{"formula": "Co₅Fe₂NiPt", "sg": "Cm", "xc": "PBEsol", "E_f [eV/atom]": -0.02}
{"formula": "Cs4KAu5", "sg": "P4/mmm", "case": "(110) surface, 11.7 Å film", "xc": "PBEsol", "ionization energy [eV]": 3.04}
{"formula": "AmP", "sg": "Fm-3m", "case": "(0 0 1) surface, t_film = 11.3 Å", "xc": "PBEsol+D4", "mean density of states in a window of roughly ±0.2 eV centred on EF [states/eV per atom]": 1.506, "spin polarization P close to the Fermi level [%]": 98.98, "maximum atom-resolved spin moment [μ_B]": 5.804}
{"formula": "majindeite (Mg₂Mo₃O₈)", "case": "cadmium substituting for magnesium (CdMg) (6-fold site), on 1 of 4 sublattice sites", "xc": "PBEsol", "remark": "doubtful: a label or description may not fit the structure that was computed", "substitution energy [eV]": 3.43}
{"formula": "Ta2W2SSe7", "sg": "P3m1", "case": "Bi substituting for Se (site 3 of 7), 1 in 21", "xc": "MS0", "remark": "doubtful: it includes the strain energy of another functional's geometry", "substitution energy [eV]": 2.41}
{"formula": "ordered NbAs₀.₅P₀.₅", "sg": "Pc", "case": "hafnium substituting for niobium (HfNb) (next to 1 As and 5 P), on 1 of 16 sublattice sites", "xc": "PBEsol", "lattice constant a [Å]": 4.792, "b lattice parameter [Å]": 9.568, "c-axis length [Å]": 6.229, "average bond length at the dopant site (6 nearest neighbors) [Å]": 2.603, "ΔV_atom/V_atom [%]": 0.756}
{"formula": "Al₃CoCuNi", "sg": "P4mm", "case": "(1 1 0) surface, t_film = 4.1 Å", "xc": "PBEsol", "mean density of states in a window of roughly ±0.2 eV centred on EF [states/eV per atom]": 0.752, "spin polarization P close to the Fermi level [%]": -26.34, "maximum atom-resolved spin moment [μ_B]": 0.494}
{"formula": "F₆SrVZn", "sg": "P312", "case": "(11-20) surface, t_film = 5.4 Å", "xc": "HSE06", "total magnetic moment per atom [Bohr magnetons per atom]": 0.33}
{"formula": "CdO", "sg": "P6₃/mmc", "case": "(0001) surface, t_film = 9.5 Å", "xc": "HSE06", "ionization energy [eV]": 5.95}
{"formula": "Al₃Fe₂Re", "sg": "P2/m", "xc": "PBEsol+DMFT", "largest long-lived d-shell local moment in the paramagnetic state [μ_B]": 0.659, "largest instantaneous d-electron local moment [μ_B]": 1.792, "m*/m_band": 1.629}
{"formula": "Hf₄S₅Se₅Zr", "sg": "Cm", "case": "freestanding sheet, 1-layer slab", "xc": "HSE06+D3", "theoretical band gap [eV]": 1.51}
{"formula": "CGe₄Sn", "sg": "I-4m2", "case": "phosphorus substituting for germanium (PGe) (next to 2 Ge and 2 Sn), on 1 of 20 sublattice sites", "xc": "r2SCAN", "lattice constant a [Å]": 3.850, "c-axis length [Å]": 16.61, "average bond length at the dopant site (4 nearest neighbors) [Å]": 2.459, "ΔV_atom/V_atom [%]": -0.485}
{"formula": "BiCoO₃", "sg": "Pnma", "case": "(0 0 1) surface, t_film = 10.6 Å", "xc": "PBEsol", "remark": "doubtful: this method may have relaxed the cell to another structure than the given one", "mean density of states in a window of roughly ±0.2 eV centred on EF [states/eV per atom]": 0.496}
{"formula": "VTi3C3N", "sg": "R3m", "case": "(11-20) surface, 7.5 Å film", "xc": "r2SCAN", "surface formation energy [J/m²]": 3.47}
{"formula": "PtTiNb2S8", "sg": "P3m1", "case": "Zr substituting for Nb (site 2 of 2), 1 in 8", "xc": "HSE06+D3(BJ)", "substitution energy [eV]": -1.62}
{"formula": "Sr3SSe2", "sg": "P-3m1", "case": "neutral S interstitial, 24-atom cell, from the pure elements", "xc": "r2SCAN", "defect formation enthalpy ΔHf [eV]": 1.35}
{"formula": "MgO₄Sn₃", "sg": "C2/m", "case": "freestanding sheet, 1-layer slab", "xc": "r2SCAN", "conduction-band effective mass [m_0]": 0.75}
{"formula": "Sc3RuAl2", "sg": "P4/mmm", "case": "neutral Sc-on-Ru antisite, 24-atom cell", "xc": "r2SCAN+SOC", "mean density of states in a window of roughly ±0.4 eV centred on EF [states/eV per atom]": 0.490}
{"formula": "Au₃Ge₄La₂Pd", "sg": "P4mm", "case": "platinum substituting for gold (PtAu) (5-fold site), on 1 of 12 sublattice sites", "xc": "r2SCAN", "mean density of states in a window of roughly ±0.4 eV centred on EF [states/eV per atom]": 0.368}
{"formula": "AlMgPdPt", "sg": "F-43m", "xc": "PBEsol", "wavenumber of the lowest-lying optical phonon at the Brillouin zone centre (negative if imaginary) [1/cm]": 113.8}
{"formula": "BeCdP₄Sn₂", "sg": "I-4", "xc": "PET-OMat-S+D3(BJ) (machine-learned potential)", "shear modulus (VRH average) [GPa]": 37.44, "Young's modulus (Voigt–Reuss–Hill average) [GPa]": 95.12, "C11 [GPa]": 99.94, "C12 [GPa]": 52.46, "C13 [GPa]": 52.70, "C33 [GPa]": 105.7}
{"formula": "GeO₆Ti₂", "sg": "C2/c", "case": "(0 1 0) surface, t_film = 12.3 Å", "xc": "LDA", "theoretical direct band gap [eV]": 2.961}
{"formula": "Al₃AsP₂", "sg": "P-4m2", "case": "neutral vacancy on the aluminum sublattice (VAl) (site 4 of 4), calculated in a cell of 48 atoms", "xc": "r2SCAN", "average nearest-neighbor outward relaxation at the defect site [Å]": 0.133, "largest displacement of a host atom [Å]": 0.178}
{"formula": "K3Pt2O4", "sg": "Cmcm", "case": "neutral Pt vacancy (site 2 of 2), 36-atom cell", "xc": "r2SCAN", "remark": "doubtful: the average over energy may be far from the value at the Fermi level itself, and can even change the other way", "mean density of states in a window of roughly ±0.4 eV centred on EF [states/eV per atom]": 0.602}
{"formula": "BaBiBrCa", "sg": "R-3m", "case": "(10-11) surface, t_film = 13.5 Å", "xc": "optB88-vdW", "ionization energy [eV]": 3.86}
{"formula": "N₃Y₄", "sg": "R-3m", "case": "(11-20) surface, t_film = 6.9 Å", "xc": "r2SCAN", "surface formation energy [J/m²]": 1.77}
{"formula": "AsAuTe", "sg": "C2/m", "case": "(0 0 1) surface, t_film = 19.7 Å", "xc": "PBEsol", "mean density of states in a window of roughly ±0.2 eV centred on EF [states/eV per atom]": 0.271}
{"formula": "Au₂SnSrZn", "sg": "I-4m2", "case": "aluminum substituting for zinc (AlZn), on 1 of 5 sublattice sites", "xc": "HSE06", "substitution energy [eV]": -0.24}
{"formula": "Al₅V₄", "sg": "I4/mmm", "case": "(0 0 1) surface, t_film = 5.3 Å", "xc": "r2SCAN", "average nearest-neighbour interatomic distance [Å]": 2.596, "distance between the top and bottom atomic planes of the slab [Å]": 3.892, "min. internuclear distance [Å]": 2.467}
{"formula": "Be₂MgN₂", "sg": "P-3m1", "case": "neutral vacancy on the nitrogen sublattice (VN), 45-atom supercell, elemental reference states", "xc": "PBEsol", "defect formation enthalpy ΔHf [eV]": 6.15}
{"formula": "BiInTe₂", "sg": "R3m", "case": "(11-20) surface, t_film = 8.8 Å", "xc": "r2SCAN", "ionization energy [eV]": 4.64}
{"formula": "Ag₂GaInTe₄", "sg": "I-42m", "case": "(1 0 0) surface, t_film = 15.7 Å", "xc": "HISS", "theoretical direct band gap [eV]": 1.544, "experiment": "AgGa0.5In0.5Te2 (alloy, I-42d): band gap = 1.16 eV (film, 295 K, optical absorption edge)"}